- YMnInO5 (space group Pnma): r²SCAN+U volume 11.8 Å³ per atom
- CrY6Ge (space group Pmmn): r2SCAN meta-GGA volume 29.2 Å³ per atom
- Lu2Sr2O5 (space group Pbam): r2SCAN meta-GGA volume 15.0 Å³ per atom
- rock-salt ScN (space group Fm-3m): r2SCAN meta-GGA volume 11.4 Å³ per atom [measured: volume 10.94 Å³/atom (diffraction)]
- CrPtO4 (space group I41md): r2SCAN meta-GGA volume 10.2 Å³ per atom
- kappa-gallium(III) oxide (space group Pna21): r2SCAN meta-GGA volume 10.2 Å³ per atom [measured: Ga2O3 (C2/m): volume 10.44 Å³/atom (273 K, diffraction)]
- Co6CrW4Si (space group R-3m): r2SCAN meta-GGA volume 11.9 Å³ per atom
- ZnHgK2H4 (space group I-42m): r2SCAN meta-GGA volume 19.9 Å³ per atom